cubic BeSrCaFeO6 (space group F-43m)
functional: r2SCAN
volume: 12.4 Å³ per atom

rhombohedral RbRhSe2 (space group R-3m)
functional: r2SCAN
volume: 24.1 Å³ per atom

orthorhombic tantalum digermanide (space group Pnma)
functional: r2SCAN
volume: 16.8 Å³ per atom
experiment: TaGe2 (P6222): volume 15.79 Å³/atom (diffraction)

SiSb4Te7 (space group P-3m1)
functional: rev-vdW-DF2
volume: 31.3 Å³ per atom

monoclinic SnPt3Se8 (space group C2/m)
functional: r2SCAN+D3(BJ)
volume: 22.7 Å³ per atom

21R-SiC (space group R3m)
functional: PET-MAD-S 1.6 (machine-learned potential)
volume: 10.3 Å³ per atom
experiment: SiC (P3m1): volume 10.34 Å³/atom (diffraction)

orthorhombic LiSbS2 (space group Pnma)
functional: rev-vdW-DF2
remark: doubtful: two programs disagree under rev-vdW-DF2
volume: 22.0 Å³ per atom

fct CoPt, +1.5% biaxial strain in the (001) plane
functional: MACE-MPA-0 (machine-learned potential)
volume: 13.7 Å³ per atom
experiment: unstrained CoPt (P4/mmm): volume 13.34 Å³/atom (diffraction)

RuAl3 (space group P63/mmc), -1% biaxial strain in the (11-20) plane
functional: r2SCAN
volume: 15.0 Å³ per atom

tetragonal Mn2Co2Pd2GaAl (space group P-4m2)
functional: r2SCAN+rVV10
volume: 13.1 Å³ per atom

HfTi3Si2Ge2 (space group Pm), +1.5% uniaxial strain along [001]
functional: PET-MAD-S 1.6 (machine-learned potential)
volume: 16.1 Å³ per atom

rhombohedral Na2ZnSnCl6 (space group R3)
functional: PBEsol
volume: 24.3 Å³ per atom

GaSb (space group Cmcm)
functional: PBEsol
volume: 22.8 Å³ per atom

hexagonal YLiO2 (space group P63/mmc)
functional: HSE06
volume: 14.9 Å³ per atom
experiment: YLiO2 (P21/c): volume 12.87 Å³/atom (diffraction)

orthorhombic Li2SiTe3 (space group Imm2)
functional: HSE06
volume: 29.3 Å³ per atom

tetragonal WMo2Pt2 (space group I4mm)
functional: EAM (force field)
remark: doubtful: it relaxed to a cell whose proportions differ from the given one's by over 8%
volume: 15.8 Å³ per atom

cubic ThRhSb (space group F-43m)
functional: HSE06
volume: 24.7 Å³ per atom

trigonal Hf2CN4 (space group P-3m1), +2% biaxial strain in the (0001) plane
functional: HSE06
volume: 12.6 Å³ per atom

tetragonal NdIrSb (space group I41md), at 3 GPa
functional: PET-OMat-S (machine-learned potential)
volume: 24.0 Å³ per atom

rhombohedral Bi3SbSeTe5 (space group R3m), at 0.5 GPa
functional: HSE06+D3
volume: 32.4 Å³ per atom

hexagonal CaLa2Ag6 (space group P6/mmm), -2.4% uniaxial strain along [11-20]
functional: PBEsol
volume: 23.1 Å³ per atom

Cu2ZnSnS4 (space group I-4)
functional: PET-OMat-S (machine-learned potential)
volume: 20.3 Å³ per atom
experiment: volume 20.02 Å³/atom (293 K, diffraction)

orthorhombic Sr4In2Zn6Sn3Ge5 (space group Fmm2), +1.5% biaxial strain in the (001) plane
functional: r2SCAN+rVV10
volume: 23.3 Å³ per atom

A15 Cr3Rh (space group Pm-3n), +1% biaxial strain in the (001) plane
functional: r2SCAN+SOC
volume: 12.3 Å³ per atom